Calculated properties

Within GGA-PBEsol, Ir4Cu3 (space group #146) is found to have a mean atomic volume of 13 Å3/atom.

Within WC, SrPt5 (space group P6/mmm) (-1.2% biaxial strain in the (10-10) plane) is found to have a mean atomic volume of 18 Å3/atom. Measurements on unstrained SrPt5 (P6/mmm) find a volume of 18.35 Å³/atom (diffraction).

Within optB86b-vdW, Fr2AgYBr2Cl4 (space group I4/mmm) is found to have a mean atomic volume of 32 Å3/atom.

Y2PdAg (space group P4/mmm) (-2% biaxial strain in the (110) plane) was studied in optB88-vdW, where its mean atomic volume equals 22 Å3/atom.

Within GGA-PBEsol, IrPt2Al3 (space group Cmmm) is found to have a mean atomic volume of 14 Å3/atom.

Within HSE06 hybrid DFT, RbAuTe (space group #194) is found to have a mean atomic volume of 34 Å3/atom. Experiment gives RbAuTe (P63/mmc) a volume of 32.81 Å³/atom (diffraction).

Within rev-vdW-DF2, gamma-InSe (space group R3m) is found to have a mean atomic volume of 30 Å3/atom.

Au3SnSb2 (space group Fmmm) was studied in r2SCAN-L, where its mean atomic volume equals 24 Å3/atom.

Be4Zn2S3Se3 (space group #156) was studied in PET-OMAD-S (machine-learned potential), where its mean atomic volume equals 17 Å3/atom.

YScAu2Ge2 (space group #156) (-0.8% biaxial strain in the (0001) plane) was studied in HSE06 hybrid DFT, where its mean atomic volume equals 20 Å3/atom.

Sb2SnSe5 (space group P1) was studied in rVV10, where its mean atomic volume equals 33 Å3/atom.

Within GGA-PBEsol, SnGeAs2 (space group #122) is found to have a mean atomic volume of 24 Å3/atom.

Within SevenNet-l3i5+D3(BJ) (machine-learned potential), KSr2AsO (space group P4/mmm) is found to have a mean atomic volume of 25 Å3/atom.

Within GGA-PBEsol, B3 BeSe (+1.5% biaxial strain in the (001) plane) is found to have a mean atomic volume of 17 Å3/atom.

Within MACE-MPA-0 (machine-learned potential), CsRbLi2I4 (space group Imm2) (-1% biaxial strain in the (100) plane) is found to have a mean atomic volume of 42 Å3/atom.

Within HSE06 hybrid DFT, In3BN2P2 (space group P-4m2) is found to have a mean atomic volume of 17 Å3/atom.

Within GFN1-xTB (tight binding), InAl2P3 (space group #119) (at 6 GPa) is found to have a mean atomic volume of 21 Å3/atom.

Within HSE06 hybrid DFT, Ba2NiLi (space group #160) is found to have a mean atomic volume of 38 Å3/atom.

Sc6Co4NiPd (space group I4/mmm) was studied in GGA-PBEsol, where its mean atomic volume equals 15 Å3/atom.

Within PET-OMat-S (machine-learned potential), TiVGe (space group P4/nmm) is found to have a mean atomic volume of 15 Å3/atom.

RbMg4P2As (space group #123) was studied in GGA-PBEsol, where its mean atomic volume equals 25 Å3/atom.

LaAu2ZnSi2 (space group #164) was studied in SevenNet-0 (machine-learned potential), where its mean atomic volume equals 19 Å3/atom.

Within HSE06 hybrid DFT, KYS2 (space group #166) is found to have a mean atomic volume of 26 Å3/atom. When it is measured, the volume is 25.54 Å³/atom (293 K, diffraction).

Within GGA-PBEsol, ZrTiZn (space group I4mm) is found to have a mean atomic volume of 18 Å3/atom.